[DFT (r2SCAN)] LiCd2AlS4 (space group I-42m, #121): average electron effective mass = 0.25 mₑ
[PET-OMAD-S (machine-learned potential)] PdCuAl2 (space group P4/mmm), on the lattice of PdCuZn2: lowest q = 0 optical phonon frequency ν_opt (minus sign if imaginary) = 92.32 cm^-1
[SG4] KCuC2 (space group P4/mmm, #123) (remark: without LO-TO splitting): highest Γ-point phonon frequency = 1965 cm^-1 [expt.: KCuC2 (P42/mmc): highest zone-centre phonon = 1959 cm⁻¹ (powder, Raman)]
[DFT (r2SCAN)] LaCoH6 (space group R-3m, #166): a-axis lattice constant = 4.535 angstrom, cell parameter along the c axis = 11.36 angstrom, D_calc = 5.020 g/cm³, average nearest-neighbor distance = 1.640 angstrom
[optB88-vdW] Ti4In3 (space group P6/mmm, #191): electronic density of states near the Fermi level (within about 0.2 eV) = 0.603 states/eV per atom
[DFT (PBEsol)] BaCaCd2Ag2 (space group P-3m1, #164): lowest q = 0 optical phonon frequency ν_opt (minus sign if imaginary) = 58.90 cm^-1, phonon resistivity ρph perpendicular to c at room temperature = 18.45 uOhm cm, phonon-limited resistivity along the c axis at room temperature = 47.01 uOhm cm, total EPC strength λ = 0.358, conduction-electron mean free path at room temperature = 7.078 nm
[vdW-DF-cx] AgTi4 (space group I4/mmm, #139), lattice parameters set to AgAl4 values: electronic density of states near the Fermi level (within about 0.2 eV) = 1.250 states/eV per atom
[DFT (PBEsol)] delafossite AgAlO2 (space group R-3m), at 3 GPa: bulk modulus K = 185 GPa